Simulation summary

SrPdAl3 (I4mm), [001]–[110] shear strain: +2.25% by PBEsol (remark: without LO-TO splitting) -> highest optical phonon frequency at Γ 312 cm⁻¹
Ta2VFeCo2 (C2/m) by PBEsol+DMFT -> highest long-lived on-site d-electron moment in the paramagnetic (PM) phase 0.318 μ_B, maximum instantaneous local moment of a d shell 1.823 μ_B, m*/m_band 1.262
Cu2ZnSnS4 (I-4) by r2SCAN+SOC -> mean atomic volume 19.8 A^3/atom; vs observed: volume 20.02 Å³/atom (293 K, diffraction)
RhAu2Zn4 (I4/mmm) by AM05 (remark: doubtful: it includes the strain energy of another functional's geometry) -> E_form -0.22 eV atom⁻¹
PtAu (P-3m1) by PET-OMAD-S (machine-learned potential) -> mean atomic volume 16.0 A^3/atom
Zn2GeSiSb3As (P1) by BEEF-vdW -> E_form -0.03 eV atom⁻¹
BaCuAl3 (I4mm) by optPBE-vdW -> mean atomic volume 22.4 A^3/atom
Co2Si2Ge (P-3m1) by r²SCAN -> E_form -0.19 eV atom⁻¹